Computed values

Compound & Symmetry & System & Functional & Remark & Result & experiment \\
\hline
hexagonal TiSiC₂ & P6₃mc, no. 186 & +3.6% shear strain between [0001] and [11-20] & PBEsol & - & mean nearest-neighbor separation 1.911 Å; min. Ti–1NN distance 1.961 Å; maximum distance from Ti to its first-shell neighbors 2.103 Å & - \\
triclinic C₁₀H₁₀Au₂Cl₂N₂S₂ & P1̄, no. 2 & - & rVV10 & without LO-TO splitting & highest phonon wavenumber at q = 0 (without LO–TO splitting) 3385 cm⁻¹ & - \\
orthorhombic Y₂FeC & Immm, no. 71 & no spin & GAM & - & near-Fermi-level density of states (DOS, window half-width ≈ 0.4 eV) 1.053 states/eV per atom; ΔE relative to the FM-initialized calculation 342.4 meV per Fe atom & - \\
monoclinic MgSbSe₂I & C2/m, no. 12 & - & r2SCAN+D3(BJ) & doubtful: it includes the strain energy of another functional's geometry & heat of formation -0.90 eV/atom & - \\
hexagonal YAgSi & P6₃/mmc, no. 194 & - & PET-OMat-S (machine-learned potential) & without LO-TO splitting & highest phonon wavenumber at q = 0 (without LO–TO splitting) 299 cm⁻¹ & - \\
tetragonal ordered Al₀.₈Ga₀.₂P & I4̄, no. 82 & on the lattice of Al4GaAs5 & r²SCAN & doubtful & effective mass of electrons 0.36 m₀ & - \\
orthorhombic Ag₂SiS₂Se & Imm2, no. 44 & - & PBEsol & - & mean atomic volume 21.8 Å3/atom & - \\
tetragonal Fe₄NiGa₅ & P4/mmm, no. 123 & - & v2-sregTM & - & magnetization M 0.22 μ_B/atom & - \\
orthorhombic ordered SnSe₀.₅Te₀.₅ & Pmn2₁, no. 31 & +2.4% uniaxial strain along [100] & r2SCAN+rVV10 & - & harmonic mean of the directional hole effective masses 0.193 m₀; total energy per atom referenced to zero strain 2.243 meV per atom; applied uniaxial stress (σ > 0 for tension) 0.988 GPa & - \\
K5CuP2 & R-3m & - & PET-OMat-S (machine-learned potential) & - & Hill shear modulus 12.34 GPa; aggregate Young's modulus Y (VRH) 30.55 GPa; single-crystal elastic constant C11 35.39 GPa; single-crystal elastic constant C12 16.90 GPa; single-crystal elastic constant C13 5.66 GPa; single-crystal elastic constant C33 47.70 GPa & - \\
tetragonal Hf₃MnPd₁₂ & P4/mmm, no. 123 & +3% shear strain between [001] and [110] & PBEsol & - & magnetization M 0.27 μ_B/atom & - \\
orthorhombic rubidium uranate & Cmmm, no. 65 & - & PBEsol & - & heat of formation -2.64 eV/atom & Rb2UO4 (I4/mmm): formation enthalpy = -1923 kJ/mol (298.15 K, solution calorimetry) \\